[HSE06+D3] BaCu2O4 (space group P4/mnc): E_f = -1.2 eV atom⁻¹
[r2SCAN+rVV10] LiMoAsO4F2 (space group P21212): volume per atom = 12 Å³ per atom
[DFT-HSE06] orthorhombic Sr2MgBi2 (space group Cmc2_1, No. 36): calculated E_g^dir = 1.01 eV
[r2SCAN+rVV10] (401)-oriented orthorhombic InSbTe surface (space group Pnma, No. 62): γ_surf = 0.5 J m⁻²
[DFT-HSE06] hexagonal AlS (space group P6_3/mmc, No. 194): E_f = -1.0 eV atom⁻¹
[DFT (LDA)] hexagonal Zr3RuRhPtIn3 (space group P-6, No. 174): E_f = -0.7 eV atom⁻¹
[Boltzmann equation in r2SCAN+rVV10] antiperovskite Mg3BiN, temperature: 300: orientation-averaged phonon thermal conductivity at 300 K from r²SCAN Boltzmann transport calculations = 6.98 W m-1 K-1, smallest principal value of the lattice thermal conductivity tensor at 300 K from the Boltzmann transport equation with r²SCAN = 6.98 W m-1 K-1, r2SCAN Boltzmann-transport lattice thermal conductivity anisotropy (highest/lowest direction) at 300 K = 1.00, mean fractional phonon linewidth at T = 300 K from r²SCAN Boltzmann transport calculations = 1.82 %, wave-like tunneling fraction of the lattice thermal conductivity at 300 K from the Boltzmann transport equation with r2SCAN = 4.37 %
[DFT-r2SCAN] rhombohedral Mg2Cu3Ge (space group R-3m, No. 166): K_0 = 102 GPa
[DFT-HSE06] Bi3SbO7 (space group P-1): calculated energy band gap = 3.5 eV; vs experiment: band gap 2.71 eV (powder, UV-vis diffuse reflectance)
[phonons at Γ and the response to a field (r2SCAN)] orthorhombic Cu3TaTe4 (space group Fmm2, No. 42): AMSET input static dielectric constant ε_0 = 10.1, effective energy of the polar optical phonons = 18 meV
[DFT-r2SCAN] (011)-oriented monoclinic La2SiO5 surface: γ_surf = 0.9 J m⁻²
[vdW-DF-cx] hexagonal In2MoS2 (space group P6_3/mmc, No. 194): mass density = 6.12 g/cm3, energy relative to competing phases = 60 meV atom⁻¹, Fermi-level density of states = 0.30 per eV per atom
[r2SCAN+rVV10] (001)-oriented monoclinic Sn(TeO3)2 surface (space group P2_1/c, No. 14): γ_surf = 0.8 J m⁻²
[r2SCAN+U] Cr16O23 (space group C2): E_f = -2.3 eV atom⁻¹
[r2SCAN, intrinsic part, bands filled at 300 K] Ag4Pd4Au2Po4Te7 (space group R-3m): unconventional spin Hall conductivity (r²SCAN, spin polarisation along the spin flow) = 231 ħ/e S/cm, intrinsic spin Hall conductivity calculated with r²SCAN = 499 ħ/e S/cm
[DFT-HSE06] hexagonal ZrAt2 (space group P6_3/mmc, No. 194): calculated E_g^dir = 1.42 eV
[DFT-r2SCAN] (011)-oriented monoclinic Sr2MnWO6 surface (space group P2_1/c, No. 14): γ_surf = 1.1 J m⁻²
[DFT-HSE06] tetragonal LiInSi2N4 (space group I-4, No. 82), temperature: 300: largest principal value of the lattice thermal conductivity tensor at 300 K (HSE06, phonon BTE) = 32.97 W m-1 K-1, average lattice thermal conductivity without isotope scattering at 300 K from the Boltzmann transport equation using HSE06 = 33.44 W m-1 K-1, relative weight of the four-phonon channel in the scattering of phonons that carry heat, from HSE06-based Boltzmann transport at 300 K = 2.0 %, Λ_50 at 300 K (phonon BTE, HSE06) = 210.7 nm, lattice contribution to the a-axis thermal conductivity at 300 K (HSE06 + BTE) = 32.97 W m-1 K-1, BTE-calculated LTC along the b axis at 300 K using HSE06 = 32.97 W m-1 K-1
[DFT-r2SCAN] monoclinic Y2Mo4O15 (space group P2_1/c, No. 14): E_f = -2.6 eV atom⁻¹
[r2SCAN+U] trigonal Ni11O12 (space group P3_112, No. 151): G-modulus = 98 GPa, Young's modulus E = 251 GPa
[DFT-r2SCAN] V2Be3Si (space group P63/mmc): volume per atom = 10 Å³ per atom
[DFT-r2SCAN] hexagonal ZrBeB (space group P-6m2, No. 187): volume per atom = 12 Å³ per atom
[r2SCAN+rVV10] MgInAlS4 (space group Imma): E_f = -1.2 eV atom⁻¹
[r2SCAN+DMFT at 600 K with no U on the anions, paramagnetic, from the conductivity under 0.5 eV] orthorhombic MgTi2N3 (space group Immm, No. 71), double counting: following, bands: r2scan, kelvin: 600, wavelength: 5000: effective plasma frequency ω_p from the DMFT optical spectral weight below 0.5 eV = 4.33 eV